As measured, Na3SbS4 (I-43m) at ambient pressure has a melting point of 894 K (DSC).
Q: What does r2SCAN give for cubic sodium thioantimonate (at a pressure of 2 GPa)?
A: The orientationally averaged effective hole mass (harmonic average) is 0.902 m₀ and the melting point is 997.9 K.

Q: What does LDA give for magnesium metasilicate (space group Pbcn) ((010) plane strained biaxially by -4.5%, remaining dimensions unchanged)?
A: The orientationally averaged effective hole mass (harmonic average) is 1.892 m₀ and the mean biaxial stress (tension positive) is -17.48 GPa.

Task: estimate the PBE result for MgMoO<sub>6</sub>Pb<sub>2</sub> (space group I4/m) ((001) plane strained biaxially by -3%, remaining dimensions unchanged).
Answer: calculated E<sub>g</sub> 1.3 eV

Q: What does MACE-MPA-0+D3(BJ) (machine-learned potential) give for antimony trioxide (space group Fd-3m) (biaxially strained by +0.5% in the (001) plane)?
A: The strain energy is 0.121 meV/atom and the mean biaxial stress (tension positive) is 0.216 GPa.

Task: estimate the r2SCAN+rVV10 result for V2OTeI2 (space group P4mm) (at 4 GPa).
Answer: cell volume per atom 21 Å3/atom

Q: What does r2SCAN+rVV10 give for Pt3NiSe4 (space group R3m)?
A: The calculated E<sub>g</sub> is 0.0 eV.

Q: What does SCAN give for InBN2 (space group P-4m2)?
A: The orientationally averaged effective hole mass (harmonic average) is 0.340 m₀.

Q: What does MACE-MPA-0 (machine-learned potential) give for KLaO<sub>6</sub>Zr<sub>2</sub> (space group P4/mmm) (fixed KLaTi<sub>2</sub>O<sub>6</sub> cell)?
A: The lowest zone-center optical phonon frequency (negative if imaginary) is -107.0 cm-1.

Task: estimate the HSE03 result for AlLu<sub>4</sub>NbO<sub>10</sub> (space group Cc) ((001) plane strained biaxially by +4.5%, remaining dimensions unchanged).
Answer: calculated min. direct gap 4.996 eV

Task: estimate the PET-MAD-S 1.6 (machine-learned potential) result for Cs<sub>2</sub>F<sub>3</sub>Na (space group P-3m1).
Answer: ΔH<sub>f</sub> -2.8 eV per atom

Task: estimate the PBEsol result for PbSnSSe (space group R3m).
Answer: ΔH<sub>f</sub> -0.5 eV per atom

Q: What does LDA give for HfMo<sub>2</sub>N<sub>3</sub> (space group Immm) (remark: doubtful: it includes the strain energy of another functional's geometry)?
A: The ΔH<sub>f</sub> is -1.1 eV per atom.

Task: estimate the TPSS result for CrMn<sub>3</sub>O<sub>6</sub> (space group R3).
Answer: average DOS within approximately ±0.2 eV of the Fermi level 0.461 states/eV per atom, electron spin polarization in an energy window around E<sub>F</sub> 99.85 % and maximum local spin moment 4.008 μ_B

Task: estimate the HSE06 result for CdPbSe<sub>2</sub> (space group R-3m).
Answer: calculated min. direct gap 1.315 eV

Task: estimate the PBEsol result for MgSc2Se4 (space group Fd-3m) (on the lattice of MgSc2S4).
Answer: orientationally averaged effective hole mass (harmonic average) 0.356 m₀

Task: estimate the r2SCAN result for magnesium metagermanate (space group R32).
Answer: electron effective mass m* 0.33 m₀

Q: What does SevenNet-l3i5+D3(BJ) (machine-learned potential) give for O<sub>4</sub>SiSn (space group P2<sub>1</sub>)?
A: The compression modulus is 28 GPa.

Q: What does PBE+D3(BJ) give for Al<sub>2</sub>AsN (space group P4/mmm) (ε_[100] = -3%, uniaxial)?
A: The cell volume per atom is 13 Å3/atom.

Q: What does PBEsol give for MoO<sub>6</sub>W (space group P4cc) (biaxially strained by -1.6% in the (001) plane)?
A: The lowest zone-center optical phonon frequency (negative if imaginary) is -126.2 cm-1.

Q: What does LDA give for Mg<sub>2</sub>O<sub>3</sub>Zn (space group P-3m1) (+2% strain along [0001], no Poisson relaxation) (remark: without LO-TO splitting)?
A: The highest-frequency Γ mode without LO–TO splitting is 623 cm-1.

Q: What does PBEsol give for O<sub>6</sub>Pb<sub>2</sub>SnZr (space group P4/mmm)?
A: The ΔH<sub>f</sub> is -2.0 eV per atom.

Task: estimate the LDA result for CSi<sub>2</sub>Sn (space group R3m).
Answer: average DOS within approximately ±0.2 eV of the Fermi level 0.293 states/eV per atom and mean Fermi velocity ⟨v<sub>F</sub>⟩ 9.222 10⁵ m/s

Experiment gives TaB (Cmcm) a volume of 11.21 Å³/atom (diffraction).
Q: What does r2SCAN give for TaB (space group Fm-3m)?
A: The cell volume per atom is 12 Å3/atom.

Task: estimate the PBEsol result for tetragonal zirconia (+1.6% strain along [100], no Poisson relaxation).
Answer: strain energy 2.899 meV/atom and uniaxial normal stress (compression negative) 5.677 GPa

In the lab, C (diamond, Fd-3m) shows a shear modulus of 536 GPa (treated as isotropic solid), a Young's modulus of 1000 GPa and a Poisson's ratio of 0.07 (298 K).
Q: What does GFN1-xTB (tight binding) give for rhombohedral graphite (carbon) (relaxed from C2/m)?
A: The VRH shear modulus G is 110.1 GPa, the modulus of elasticity (Hill average) is 274.4 GPa, the energy difference ΔE relative to the diamond-type (A4) structure is 212.2 meV/atom and the polycrystalline Poisson's ratio ν (Hill average) is 0.246.

Task: estimate the revPBE+D3(BJ) result for AsI<sub>4</sub>Tl (space group Cmmm).
Answer: calculated min. direct gap 0.570 eV

Task: estimate the vdW-DF-cx result for CdSSe<sub>2</sub>Sn<sub>2</sub> (space group P3m1).
Answer: compression modulus 62 GPa

Task: estimate the rigid-ion Morse (force field) result for O<sub>8</sub>Si<sub>2</sub>SnZr (space group I-4m2).
Answer: stiffness matrix element C44 82.05 GPa, polycrystalline Poisson's ratio ν (Hill average) 0.310, v<sub>L</sub> (polycrystal) 8.594 km s⁻¹, S-wave velocity of the polycrystalline material 4.506 km s⁻¹ and Debye characteristic temperature from elastic data 677.8 K

Q: What does LDA give for dinickel germanide (space group P6<sub>3</sub>/mmc) (fixed Ni<sub>2</sub>Si cell)?
A: The maximum local spin moment is 0.000 μ_B.

Q: What does HSE06 give for Cl<sub>6</sub>Cs<sub>2</sub>PbV (space group Fm-3m) (fixed Cs<sub>2</sub>VPbBr<sub>6</sub> cell)?
A: The net spin moment is 0.3 μB/atom.

Experimentally, AlGaO3 (alloy, R-3c) has a band gap of 6.45 eV (film, XPS energy-loss onset).
Task: estimate the HSE06@PBE result for AlGaO<sub>3</sub> (space group Cm) (biaxially strained by -1% in the (010) plane).
Answer: calculated min. direct gap 4.972 eV

Task: estimate the PBEsol result for GeSi<sub>3</sub> (space group C2) (biaxially strained by -4.5% in the (001) plane).
Answer: longest Ge bond length in the first coordination shell 2.430 Å and out-of-plane strain ε<sub>⊥</sub> for the (001) orientation 3.229 %